Calculated properties

[DFT (PBEsol)] CaFeSi2O6 [C2/c]: average volume per atom = 11.0 A^3/atom; vs lab value: volume = 11.25 Å³/atom (diffraction)
[PET-OMAD-S (machine-learned potential)] Ga4Sb3Bi [P-43m], under biaxial strain of +2.4% in the (001) plane: energy relative to the unstrained structure = 6.361 meV/atom, half-trace of the in-plane stress tensor (compression negative) = 1.443 GPa
[DFT (PBEsol)] Pb2ZrHfO6 [Pmm2], under biaxial strain of -1% in the (001) plane: calculated band-gap energy = 2.15 eV
[r2SCAN meta-GGA] barium iron niobate [P4/mmm] (remark: not the ground state; doubtful: it includes the strain energy of another functional's geometry): ΔEf = -2.82 eV/atom
[MACE-MPA-0 (machine-learned potential)] Ba3HfZrSnO9 [Amm2]: lowest zone-centre optic mode frequency (negative when imaginary) = 75.56 cm^-1
[DFT (PBEsol)] Cu2MnGaSe4 [I-4], +1.6% biaxial strain in (001), no Poisson relaxation: calculated band-gap energy = 0.00 eV
[DFT (PBE)] PdFe [Pm-3m] (remark: not the ground state; without LO-TO splitting): highest Γ-point phonon frequency = 170 cm^-1
[AM05] Co5Cu3 [P-6m2], +2.4% biaxial strain in (0001), no Poisson relaxation: electronic density of states near the Fermi level (within about 0.2 eV) = 0.872 states/eV per atom, spin polarization around the Fermi energy = -61.75 %, largest local spin magnetic moment μ_spin = 1.717 μ_B
[GW (G0W0@PBE)] corundum-type In2O3 [R-3c]: calculated band-gap energy = 2.26 eV; vs lab value: optical gap = 3.7 eV (corundum (α))
[MACE-MPA-0 (machine-learned potential)] MgGa2Sb2 [R-3m]: lowest zone-centre optic mode frequency (negative when imaginary) = 45.39 cm^-1
[DFT-LDA] TlYTe2 [I4/mcm]: ΔEf = -0.80 eV/atom
[SevenNet-l3i5 (machine-learned potential)] CdZnSn2O6 [R3]: Voigt–Reuss–Hill shear modulus = 37.03 GPa, aggregate Young's modulus Y (VRH) = 101.4 GPa, C11 = 244.2 GPa, C12 = 126.4 GPa, C13 = 77.04 GPa, C33 = 163.1 GPa
[MACE-MPA-0 (machine-learned potential)] Fe2Co2Pd [R3m]: bulk elastic modulus = 170 GPa
[GFN1-xTB (tight binding)] beta-silicon nitride, initial structure: P63: average volume per atom = 11.3 A^3/atom; vs lab value: volume = 10.40 Å³/atom (295 K, diffraction)
[HSE06@PBE] Zn4Se3Te [Cm], under uniaxial strain of +2% in the [010] direction: calculated band-gap energy = 1.73 eV
[DFT (PBEsol)] Zn5S4Se [R3m]: ΔEf = -0.78 eV/atom